DFT results

## MnKHCl2 (P4/mmm)
r2SCAN+U+rVV10 results
maximum local magnetic moment: 3.85 Bohr magnetons
magnetic polarization J: 0.00 T
FM stabilisation energy against the most favourable competing order: -50 meV per magnetic atom

## Mg4NaAs3 (R-3m)
HSE06 results
calculated smallest direct gap: 1.63 eV

## Li4GeS4 (P4_2/nmc)
TASK results
calculated Eg,dir^TASK − Eg,fund^TASK: 0.00 eV

## Li5GeN3 (Imm2)
r2SCAN+rVV10 results
ΔHf: -0.64 eV per atom

## W3Si6C6N14 (P-62m)
r2SCAN+rVV10 results
ρ: 5.76 g/cm³
energy relative to competing phases: 82 meV/atom
cohesive energy of the solid: 6.54 eV per atom

## V2Li4O7 (C2/m)
PBE results
magnetic moment per atom: 0.00 μB/atom

## Li2MnCl4 (Fd-3m)
r2SCAN+U+rVV10 results
magnetic moment per atom: 0.00 μB/atom

## Ra2BaTeO6 (C2/m)
r2SCAN results
ρ: 7.66 g/cm³
energy relative to competing phases: -25 meV/atom
cohesive energy of the solid: 4.86 eV per atom

## TlTaO3 (I41md)
HSE06 results
calculated smallest direct gap: 2.22 eV

## tetragonal spinel Mn3O4
r2SCAN+U results
mean atomic volume: 11.3 Å³ per atom
measured: volume = 11.21 Å³/atom (diffraction)

## high-pressure hexagonal Li2CO3
HSE06 results
calculated Eg: 5.79 eV
measured: Li2CO3 (C2/c): optical gap = 7.5 eV (roughly, between 7.1 and 7.6 eV by the onset's assumed shape, at 295 K, by reflection electron energy loss spectroscopy)

## ZnIr5Re4 (P-6m2)
PBE results
calculated Eg: 0.00 eV

## SrPt3Si2 (P6/mmm)
r2SCAN results
ΔHf: -0.89 eV per atom

## Fe2CsF5 (I4/mmm)
r2SCAN+U results
ΔHf: -2.46 eV per atom

## CrF2 (I4/mcm), transition: Néel
PBE force theorem, mean field results
mean-field Néel temperature from the magnetic force theorem: 862 K

## TiH6B (Pban)
PBE results
mean atomic volume: 6.2 Å³ per atom

## BeLiPO4 (R3)
r2SCAN0 results
calculated smallest direct gap: 9.63 eV
ρ: 2.76 g/cm³
energy relative to competing phases: -34 meV/atom

## SrFeScO4 (P-1)
r2SCAN+U+rVV10 results
ρ: 4.39 g/cm³
energy relative to competing phases: 67 meV/atom

## Gd4Ba3O9 (R32)
r2SCAN results
ΔHf: -3.36 eV per atom

## Mn3RbO6 (Cm)
r2SCAN results
mean atomic volume: 14.6 Å³ per atom

## KCa2Pt2 (I4/mmm)
r2SCAN results
calculated Eg: 0.00 eV

## CsLaCdTe3 (Cmcm)
r2SCAN results
ρ: 5.17 g/cm³
energy relative to competing phases: -22 meV/atom
cohesive energy of the solid: 3.47 eV per atom
measured: density = 5.404 g/cm³ (orthorhombic, calculated from X-ray cell)

## B1 LaSb
r2SCAN results
ρ: 6.12 g/cm³
energy relative to competing phases: -291 meV/atom
cohesive energy of the solid: 4.77 eV per atom
DOS(EF): 0.06 per eV per atom
measured: cohesive energy = 913 kJ/mol (heats of formation)

## Ac2O2Se (P-3m1)
r2SCAN results
ρ: 8.10 g/cm³
cohesive energy of the solid: 6.41 eV per atom

## Li2NCl2 (I4/mmm)
DD-r2SCANH results
calculated Eg: 7.81 eV

## BiNi2Lu5 (I4/mcm)
r2SCAN results
ΔHf: -0.47 eV per atom

## TaAgS3 (Cmcm)
HSE06 results
calculated Eg: 0.39 eV

## Ni3W3BP2 (P-6)
r2SCAN results
mean atomic volume: 11.6 Å³ per atom

## ScNi2Al (Fm-3m)
r2SCAN results
bulk elastic modulus: 145 GPa

## HfK2I6 (C2/m)
HSE06 results
calculated Eg: 3.11 eV

## Zn2Cd2RbSb3 (P6_3/mmc)
HSE06 results
calculated smallest direct gap: 0.72 eV

## FeCaOSe (Cmc2_1)
r2SCAN results
mean atomic volume: 18.8 Å³ per atom